First-principles data

At the DFT-PBEsol level, orthorhombic Hf₅Se₁₂Sn (F222) shows an incompressibility of 41 GPa.
According to PET-MAD-S 1.6 (machine-learned potential), tetragonal AuBa₂Mg (P4/mmm) has an incompressibility of 24 GPa.
According to PET-OMAD-S (machine-learned potential), tetragonal CuTiZr₂ (P4/mmm) has an incompressibility of 103 GPa.
According to DFT-PBEsol, tetragonal AlGa₂Ti (I4̄m2) has an incompressibility of 114 GPa.
According to DFT-PBEsol, orthorhombic Co₂CuMn₂Zr (Imm2) (remark: not the ground state) has an incompressibility of 188 GPa.
At the DFT-PBEsol level, orthorhombic Al₂N₃Sc (Imm2) shows an incompressibility of 179 GPa.
According to MACE-MPA-0 (machine-learned potential), TaRhCo (P63/mmc) has an incompressibility of 280 GPa.
According to MACE-MPA-0 (machine-learned potential), pseudocubic P₄Si₃ (P4̄3m) has an incompressibility of 73 GPa.
At the DFT-PBEsol level, Ca4LaYSe6 (C2/m) shows an incompressibility of 60 GPa.
At the Stillinger-Weber (force field) level, CdHgSTe (Cm) shows an incompressibility of 52 GPa.
According to PET-MAD-S 1.6 (machine-learned potential), monoclinic ordered In₂Se₂.₅S₀.₅ (Pm) has an incompressibility of 31 GPa.
At the PET-OMAD-S (machine-learned potential) level, rhombohedral BaTiO3 (R3m) (at 4 GPa) shows an incompressibility of 137 GPa. When BaTiO3 (rhombohedral perovskite, R3m) is measured, the bulk modulus is 124 GPa (175 K, high-pressure neutron powder diffraction).
At the PET-OMat-S (machine-learned potential) level, SrCoSi (P4/nmm) shows an incompressibility of 20 GPa.
At the DFT-PBEsol level, orthorhombic Al₃As₅BGa (Imm2) shows an incompressibility of 79 GPa.
At the DFT-PBEsol level, monoclinic ordered Ta₀.₅Nb₀.₅W (C2/m) shows an incompressibility of 257 GPa.
According to PET-OMAD-S (machine-learned potential), monoclinic As₂BaBi (C2/m) has an incompressibility of 29 GPa.
According to DFT-PBEsol, monoclinic AlGa₂V₃Zn₆ (C2/m) has an incompressibility of 136 GPa.
At the PET-OMAD-S (machine-learned potential) level, HfMoTiN3 (P-3m1) shows an incompressibility of 264 GPa.
At the PET-MAD-S 1.6 (machine-learned potential) level, orthorhombic ordered Ta₀.₅Nb₀.₅Sb (Pmm2) shows an incompressibility of 119 GPa.
At the DFT-PBEsol level, Cs2InScS4 (P-3m1) shows an incompressibility of 49 GPa.
At the PET-OMAD-S+D3(BJ) (machine-learned potential) level, monoclinic CdH₆RuSr (Cm) shows an incompressibility of 55 GPa.
At the DFT-HSE06 level, orthorhombic AgIrPt₂ (Pmmm) shows an incompressibility of 229 GPa.
At the DFT-PBEsol level, TaMo3CN3 (P3m1) shows an incompressibility of 259 GPa.
At the DFT-PBEsol level, WZ aluminium arsenide shows an incompressibility of 72 GPa. In experiments on AlAs (zincblende, F-43m), the bulk modulus is 77 GPa.
According to PET-OMat-S (machine-learned potential), monoclinic ordered TiTa₀.₅Nb₀.₅Cu₄ (C2/m) has an incompressibility of 153 GPa.
According to MACE-MPA-0 (machine-learned potential), tetragonal ordered Ta₂Si₀.₂₅Ge₀.₇₅ (P422) has an incompressibility of 243 GPa.
According to PET-OMat-S (machine-learned potential), tetragonal Ca₃STe₂ (I4/mmm) has an incompressibility of 40 GPa.
At the DFT-PBEsol level, tetragonal PdRhSc₂ (P4/mmm) shows an incompressibility of 136 GPa.
At the PET-OMAD-S (machine-learned potential) level, rhombohedral BiRbTe₂ (R3̄m) shows an incompressibility of 24 GPa.
At the DFT-PBEsol level, trigonal AgAuPd₂Sn (P3m1) shows an incompressibility of 128 GPa.
According to DFT-PBEsol, tetragonal BaFSe₂Y (P4/mmm) has an incompressibility of 60 GPa.
At the DFT-r2SCAN level, orthorhombic BaBi₂Pd (Cmcm) shows an incompressibility of 52 GPa.